Computed values

According to DFT (PBEsol), a sheet of HfVSe4 (-0.5% uniaxial strain along a shortest lattice vector) has a cell parameter a of 3.496 Å, a unit cell dimension b of 6.108 Å, a mean nearest-neighbour distance of 2.538 Å, a geometric thickness (center to center of the outermost atoms) of 3.234 Å, a distance from hafnium to the closest atom in its first coordination shell of 2.624 Å and a longest center-to-vertex distance in the Hf coordination polyhedron of 2.630 Å.
According to DFT (PBEsol), TiGe2O6 (C2) (-1.5% uniaxial strain along [001]) has a cell parameter a of 9.569 Å, a unit cell dimension b of 4.993 Å, a cell parameter along the c axis of 5.693 Å, a crystal density of 3.532 g/cm3, a mean nearest-neighbour distance of 1.753 Å and a distance from germanium to the closest atom in its first coordination shell of 1.740 Å.
According to DFT (PBEsol), MgTaNbO6 (#113) (-1.2% biaxial strain in the (001) plane) has a cell parameter a of 4.669 Å, a cell parameter along the c axis of 9.238 Å, a crystal density of 6.499 g/cm3, a mean nearest-neighbour distance of 1.983 Å, a distance from niobium to the closest atom in its first coordination shell of 1.970 Å and a longest center-to-vertex distance in the Nb coordination polyhedron of 1.992 Å.
At the PBE+D3(BJ) level, NbWMo2Se8 (#25) shows a cell parameter a of 3.317 Å, a unit cell dimension b of 12.61 Å, a cell parameter along the c axis of 5.746 Å, a crystal density of 7.600 g/cm3, a mean nearest-neighbour distance of 2.538 Å and a distance from molybdenum to the closest atom in its first coordination shell of 2.534 Å.
At the DFT (PBE) level, B2 NiGa (#221) shows a cell parameter a of 2.920 Å, a crystal density of 8.567 g/cm3 and a mean nearest-neighbour distance of 2.529 Å. When it is measured, a = 2.87 Å (B2).
At the r2SCAN meta-GGA level, a sheet of TaTeSe (+2.4% uniaxial strain in its plane, at right angles to a shortest lattice vector) shows a cell parameter a of 3.559 Å, a unit cell dimension b of 6.342 Å, a mean nearest-neighbour distance of 2.667 Å, a geometric thickness (center to center of the outermost atoms) of 3.789 Å, a distance from tantalum to the closest atom in its first coordination shell of 2.596 Å and a longest center-to-vertex distance in the Ta coordination polyhedron of 2.834 Å.
At the PBE+U level, Eu2CoSi2O7 (#113) shows a cell parameter a of 8.104 Å and a cell parameter along the c axis of 5.230 Å.
At the PBE+U level, Gd2HfRh5B2 (#127) shows a cell parameter a of 9.717 Å and a cell parameter along the c axis of 3.260 Å.
According to DFT (PBEsol), InGaSeTe (Cm) (-1.5% biaxial strain in the (100) plane) has a cell parameter a of 17.96 Å, a unit cell dimension b of 4.090 Å, a cell parameter along the c axis of 8.102 Å, a crystal density of 6.713 g/cm3, a mean nearest-neighbour distance of 2.828 Å and a distance from gallium to the closest atom in its first coordination shell of 2.763 Å.
At the DFT (PBEsol) level, Sr2TiSnO6 (#25) (at 7.5 GPa) shows a cell parameter a of 3.930 Å, a unit cell dimension b of 7.825 Å, a cell parameter along the c axis of 3.937 Å, a crystal density of 6.005 g/cm3, a mean nearest-neighbour distance of 2.081 Å and a distance from tin to the closest atom in its first coordination shell of 1.965 Å.
According to DFT (PBEsol), epsilon-Cu3Sn (Pmmn) (+2.4% biaxial strain in the (001) plane) has a cell parameter a of 4.366 Å, a unit cell dimension b of 5.575 Å, a cell parameter along the c axis of 4.624 Å, a crystal density of 9.130 g/cm3, a mean nearest-neighbour distance of 2.596 Å and a distance from tin to the closest atom in its first coordination shell of 2.683 Å. In experiments on Cu3Sn (Pmmn), a = 4.32, b = 5.49, c = 4.74 Å (diffraction, on the paper's own axes). In experiments on unstrained Cu3Sn (orthorhombic Cu3Ti type, Pmmn), the density is 8.9 g/cm³.
According to PBE+D3(BJ), NbWSSe3 (P3m1) (+3% biaxial strain in the (0001) plane) has a cell parameter a of 3.418 Å, a cell parameter along the c axis of 12.33 Å, a crystal density of 7.263 g/cm3, a mean nearest-neighbour distance of 2.540 Å, a distance from sulfur to the closest atom in its first coordination shell of 2.473 Å and a longest center-to-vertex distance in the S coordination polyhedron of 2.473 Å.
At the r2SCAN meta-GGA level, Ta3W2C5 (R-3m) (at 4 GPa) shows a cell parameter a of 3.119 Å, a cell parameter along the c axis of 38.23 Å, a crystal density of 15.01 g/cm3, a mean nearest-neighbour distance of 2.195 Å, a distance from tantalum to the closest atom in its first coordination shell of 2.212 Å and a longest center-to-vertex distance in the Ta coordination polyhedron of 2.223 Å.
According to DFT (PBEsol), Sc2AlGaN4 (#156) (-2.4% uniaxial strain along [1-100]) has a cell parameter a of 3.288 Å, a cell parameter along the c axis of 31.40 Å, a crystal density of 4.049 g/cm3, a mean nearest-neighbour distance of 1.954 Å, a distance from gallium to the closest atom in its first coordination shell of 1.948 Å and a longest center-to-vertex distance in the Ga coordination polyhedron of 2.000 Å.
At the DFT (PBEsol) level, LaRh3 (R-3m) (at 9 GPa) shows a cell parameter a of 5.190 Å, a cell parameter along the c axis of 25.89 Å, a crystal density of 11.07 g/cm3, a mean nearest-neighbour distance of 2.691 Å, a distance from lanthanum to the closest atom in its first coordination shell of 2.997 Å and a longest center-to-vertex distance in the La coordination polyhedron of 3.614 Å. Experiment gives LaRh3 (R-3m) at ambient pressure a = 5.326, c = 26.46 Å (diffraction).
According to DFT (PBEsol), In5GaN6 (P3m1) (-1.5% biaxial strain in the (0001) plane) has a cell parameter a of 3.427 Å, a cell parameter along the c axis of 17.14 Å, a crystal density of 6.932 g/cm3, a mean nearest-neighbour distance of 2.087 Å, a distance from nitrogen to the closest atom in its first coordination shell of 1.926 Å and a longest center-to-vertex distance in the N coordination polyhedron of 2.174 Å.